TiVSi₄(001) slab (P2/c), 5.8 Å thick by PBE → computed band gap 0.0 eV
Li2VO2F, (100) film, about 9 Å thick (on the ordered crystal's own axes) by r²SCAN → computed band gap 0.0 eV
L21 FeCo₂Si by r²SCAN → computed band gap 0.0 eV
FeSb2, (010) film, about 13 Å thick, with Sn for the outermost Sb by PBE → computed band gap 0.0 eV
ordered Cd₀.₅Zn₀.₅S(112̄0) slab (R3m), 6.0 Å thick by PBE → computed band gap 2.0 eV
SnPbGeSiO₈ (P2) by PBEsol → computed band gap 0.9 eV
HfVO₄(010) slab (Cmmm), 6.6 Å thick by r²SCAN → computed band gap 0.1 eV
GeBiSbSe4, sheet by r²SCAN → computed band gap 0.2 eV
CsCl-type CsAu by HSE06 → computed band gap 1.2 eV; vs lab value: optical gap 2.6 eV (CsCl type, 298 K)
ZnTe (F-43m) by HSE06@PBE → computed band gap 2.5 eV; vs lab value: band gap 2.26 eV (298 K)
2H-MoTe₂, free-standing 2D crystal, 3 ML by HSE06@PBE → computed band gap 1.2 eV; vs lab value: MoTe2 (1H hexagonal monolayer, P63/mmc): band gap 1.9 eV (monolayer, film, 9 K, scanning tunneling spectroscopy)
GeSi2N4 (Pm) by HSE06 → computed band gap 5.2 eV